[r2SCAN] Ca4PtAg3 (space group P4/mmm, No. 123): density of electronic states at εF = 0.60 per eV per atom
[r²SCAN+U] NiPtO2 (space group R-3m, No. 166): colour parameter L* = 71, a* value = 2, color parameter b* = 20, C* value in CIELAB color space = 20
[r2SCAN] InTi3N2 (space group P63/mmc, No. 194): plasma energy ħω_p = 2.82 eV, root mean square (RMS) electron velocity on the Fermi surface = 2.64 ×10⁵ m/s, ρλ = 17.3 ×10⁻¹⁶ Ω m², ħω_p,min = 2.61 eV, maximum plasma frequency = 2.91 eV, ρλ product along the best axis = 15.7 ×10⁻¹⁶ Ω m²
[r²SCAN+U+rVV10] TlSrFe2Cl8 (space group C2/m): distance between the nearest iron and chlorine atoms = 2.21 angstrom, distance between the nearest strontium and chlorine atoms = 2.88 angstrom, distance between the nearest thallium and chlorine atoms = 3.21 angstrom
[r2SCAN] TmCuW2O8 (space group P2/c): atomic volume = 12 A^3/atom [measured: volume 12.11 Å³/atom (diffraction)]
[r2SCAN] LaCuAl3 (space group I4mm): colour parameter L* = 81, a* value = 0.00, color parameter b* = 1, C* value in CIELAB color space = 1
[r2SCAN] CaSc2MgAu4 (space group R-3m, No. 166): Bader partial charge averaged over Ca sites = 1.38 e, Bader partial charge averaged over Sc sites = 1.64 e, Bader partial charge averaged over Mg sites = 1.60 e, Bader partial charge averaged over Au sites = -1.57 e
[r2SCAN] La2Pt4GaAs3 (space group P-4m2, No. 115): Bader partial charge averaged over La sites = 1.66 e, Bader partial charge averaged over Pt sites = -0.88 e, Bader partial charge averaged over Ga sites = 0.49 e, Bader partial charge averaged over As sites = -0.10 e